Simulation summary

Formula & Symmetry & measured & Theory & Volume per atom [Å^3/atom] \\
\hline
Pb3IF5 & Amm2, orthorhombic & - & optB86b-vdW & 20.1 \\
ZnB2S4 & Pc & - & DFT-r2SCAN & 15.7 \\
Co9P & P4/m & - & DFT-PBE & 10.8 \\
TaWB4 & P63mc & - & DFT-r2SCAN & 9.4 \\
CaCdPb & P-62m & - & DFT-r2SCAN & 27.8 \\
barium fluorochloride & P213, cubic & BaClF (P4/nmm): volume = 23.25 Å³/atom (diffraction) & r2SCAN0 & 27.2 \\
LaPtAl2Ge & I4mm & - & DFT-PBE & 20.3 \\
Ga2SrAs2 & R-3m, rhombohedral & - & DFT-PBE & 25.2 \\
anti-Ruddlesden-Popper Sr4Sb2O & I4/mmm & - & DFT-PBE & 31.0 \\
MnRh2Se4 & Fd-3m & - & r2SCAN+rVV10 & 20.5 \\
Mn3Li5P4 & P-42m, tetragonal & - & DFT-r2SCAN & 16.2 \\
NbB6 & Pm-3m, cubic & - & DFT-PBE & 9.7 \\
NaRbSiF6 & P42/mmc, tetragonal & - & DFT-r2SCAN & 14.7 \\
Ir2NiW & Cmcm, orthorhombic & - & DFT-r2SCAN & 13.7 \\
Li3Si & Cmmm, orthorhombic & - & DFT-PBE & 16.3 \\
NaGdF4 & P3 & - & DFT-PBE & 13.1 \\
Be2RuReSi2 & P4mm, tetragonal & - & DFT-PBE & 11.6 \\
Rb2LiAgCl4 & I-42d & - & DFT-r2SCAN & 26.8 \\
ZrB3 & R-3m, rhombohedral & - & DFT-r2SCAN & 11.1 \\
NiK2SiSe4 & P1, triclinic & - & r2SCAN+rVV10 & 26.5 \\
CoFeNaAs2 & P4/nmm, tetragonal & - & DFT-r2SCAN & 20.7 \\
AlSiCN & P3m1 & - & HSEsol & 10.2 \\
NaKSe & Pnma, orthorhombic & volume = 28.00 Å³/atom (diffraction) & r2SCAN+rVV10 & 27.4 \\
ZnFe5O8 & P2221 & - & r2SCAN+U & 10.7 \\